Within rigid-ion Morse (force field), Ruddlesden-Popper Sr2SnO4 [I4/mmm, no. 139] (-1% (100) biaxial strain) is found to have a cell volume per atom of 14.8 Å3/atom.
Within MACE-MPA-0 (machine-learned potential), TaWN2 [Imm2, no. 44] is found to have a cell volume per atom of 10.4 Å3/atom.
CsKSnCl6 [F-43m] (-1.6% uniaxial strain along [001]) was studied in rev-vdW-DF2, where its cell volume per atom equals 29.5 Å3/atom.
Within DFT (PBE), Mg7CuO8 [P2/m, no. 10] is found to have a cell volume per atom of 9.6 Å3/atom.
In3N2As [P3m1, no. 156] was studied in PET-MAD-S 1.6 (machine-learned potential), where its cell volume per atom equals 19.2 Å3/atom.
γ-MoC [P-6m2, no. 187] (at p = 3 GPa) was studied in RPBE, where its cell volume per atom equals 10.4 Å3/atom.
Within PET-OMAD-S (machine-learned potential), ordered Ti0.5Zr0.5N [P-6m2, no. 187] is found to have a cell volume per atom of 10.5 Å3/atom.
cubic AlAs was studied in DFT (PBE), where its cell volume per atom equals 23.6 Å3/atom. In experiments on it, the volume is 22.67 Å³/atom (diffraction).
HfZr5N6 [Pmmm, no. 47] was studied in DFT (PBEsol), where its cell volume per atom equals 11.7 Å3/atom.
Within AM05, rhombohedral LiNbO3 [R3c, no. 161] is found to have a cell volume per atom of 10.6 Å3/atom. Measurements on it find a volume of 10.63 Å³/atom (293 K, diffraction).
Within DFT (PBEsol), GeSi2 [P-3m1, no. 164] is found to have a cell volume per atom of 20.9 Å3/atom.
ordered MoS0.75Se1.25 [Pm, no. 6] (ε_[100] = +0.5%, uniaxial) was studied in PET-OMAD-S+D3(BJ) (machine-learned potential), where its cell volume per atom equals 17.9 Å3/atom.
Ti3AlN [Pm-3m, no. 221] was studied in r2SCAN meta-GGA, where its cell volume per atom equals 14.0 Å3/atom.
Within DFT-LDA, rock-salt GeC [Fm-3m, no. 225] (-3% (001) biaxial strain) is found to have a cell volume per atom of 9.9 Å3/atom.
chalcopyrite-type ZnSnSb2 was studied in SCAN, where its cell volume per atom equals 31.1 Å3/atom.
B4NPAs2 [Pmm2, no. 25] was studied in GFN1-xTB (tight binding), where its cell volume per atom equals 14.5 Å3/atom.
Within DFT (PBEsol), InVO3 [R3c, no. 161] (ε_[0001] = -2.4%, uniaxial) is found to have a cell volume per atom of 10.9 Å3/atom.
4H-SiC was studied in DFT-LDA, where its cell volume per atom equals 10.1 Å3/atom. As measured, SiC (R3m) has a volume of 10.33 Å³/atom (diffraction).
TaNbO5 [P2/m, no. 10] was studied in DFT (PBEsol), where its cell volume per atom equals 12.3 Å3/atom.
Within rev-vdW-DF2, Sn3GeO4 [Cm] is found to have a cell volume per atom of 17.2 Å3/atom.
ordered GeS0.5Se0.25Te0.25 [Pm, no. 6] was studied in DFT-LDA, where its cell volume per atom equals 21.5 Å3/atom.
ordered Sn0.25Ge0.75Te [R-3m, no. 166] (+1.6% (10-10) biaxial strain) was studied in DFT (PBEsol), where its cell volume per atom equals 27.6 Å3/atom.
HfSnSO [P3m1, no. 156] was studied in SCAN, where its cell volume per atom equals 18.7 Å3/atom.
Within DFT (PBEsol), Al6Te7 [P21/m, no. 11] is found to have a cell volume per atom of 25.6 Å3/atom.
Within DFT (PBEsol), B7N6P [I-4m2, no. 119] is found to have a cell volume per atom of 6.6 Å3/atom.
ZrNi3GeSi3 [Pm, no. 6] was studied in r2SCAN meta-GGA, where its cell volume per atom equals 14.0 Å3/atom.
Within MACE-MPA-0 (machine-learned potential), CsLuTi2O6 [P4/mmm, no. 123] is found to have a cell volume per atom of 12.3 Å3/atom.
Within Stillinger-Weber (force field), HgZnTe2 [R3m] (+2.4% biaxial strain in the (11-20) plane) is found to have a cell volume per atom of 31.6 Å3/atom.
AuSn2 [Fm-3m, no. 225] was studied in rSCAN, where its cell volume per atom equals 25.5 Å3/atom. Measurements on AuSn2 (Pbca) find a volume of 23.72 Å³/atom (diffraction).
Within DFT (PBE), hexagonal Fe3Sn (spin-paired calculation) is found to have a cell volume per atom of 12.8 Å3/atom. Experiment gives Fe3Sn (P63/mmc) a volume of 13.98 Å³/atom (diffraction).
Within EAM (force field), Mo2PtAg [Pmm2, no. 25] (ε_[001] = -1%, uniaxial) is found to have a cell volume per atom of 16.6 Å3/atom.
Cd3S2Se [I-4m2] was studied in PET-OMat-S (machine-learned potential), where its cell volume per atom equals 27.4 Å3/atom.